DFT results

| formula | space group | method | ΔHf [eV/atom] | experiment |
|---|---|---|---|---|
| cubic Ba₂ZrTiO₆ | Fm3̄m | r2SCAN meta-GGA | -3.51 | - |
| K2SrTa2O7 | I4/mmm | r2SCAN meta-GGA | -3.01 | - |
| TcO3F | P21 | r2SCAN+rVV10 | -1.57 | - |
| α-gallium(II) telluride | - | r2SCAN+rVV10 | -0.42 | formation enthalpy -78.8 kJ/mol (298 K, calorimetry) |
| ThCoP | I41md | r2SCAN meta-GGA | -1.11 | - |
| triclinic Gd₅Ni₃ | P1̄ | r2SCAN meta-GGA | -0.20 | - |
| orthorhombic NbRhP | Pnma | r2SCAN meta-GGA | -0.97 | - |
| orthorhombic PtAl | Cmcm | DFT (PBE) | -0.83 | PtAl (P213): formation enthalpy -47.95 kcal/mol (298 K) |
| rhombohedral Al₂CCl₂ | R3̄m | optB86b-vdW | -0.82 | - |
| cubic cesium hexafluoronickelate(IV) (Cs₂NiF₆) | Fm3̄m | r2SCAN meta-GGA | -2.51 | - |
| cubic KTO | - | r2SCAN meta-GGA | -2.94 | formation enthalpy -1408 kJ/mol (perovskite, powder, calorimetry) |
| MgCu2-type ThRu₂ | - | DFT (PBE) | -0.29 | formation enthalpy -86.69 kJ/mol (high-temperature direct synthesis calorimetry) |
| rhombohedral Ti₆Sn₂C₅ | R3̄m | r2SCAN meta-GGA | -0.80 | - |
| AgTe | Fm-3m | r2SCAN meta-GGA | -0.02 | - |
| wurtzite GaP | P63mc | r2SCAN meta-GGA | -0.52 | GaP (F-43m): formation enthalpy -103.2 kJ/mol (298 K, tin solution calorimetry) |
| D022 MoNi₃ | - | r2SCAN meta-GGA | -0.03 | - |
| triclinic Tl₂BiCu₃Se₄ | P1̄ | r2SCAN+rVV10 | -0.32 | - |
| monoclinic Ba₃Ta₅N₁₀ | C2/m | DFT (PBE) | -1.03 | - |
| rhombohedral Li₂Ce₄N₄S₃ | R3̄m | r2SCAN+rVV10 | -1.88 | - |
| tetragonal Rb₅TeCl₃ | P4/mmm | r2SCAN+rVV10 | -1.88 | - |
| B-type dysprosia | - | r2SCAN meta-GGA | -3.88 | Dy2O3 (Ia-3): formation enthalpy -1863.1 kJ/mol (298 K) |
| tetragonal beryllium chromate (BeCrO₄) | I4̄ | r2SCAN+rVV10 | -2.12 | - |
| hexagonal SrPtP | P6₃/mmc | r2SCAN meta-GGA | -1.25 | - |
| ThSi2N2 | P-3m1 | r2SCAN meta-GGA | -1.11 | - |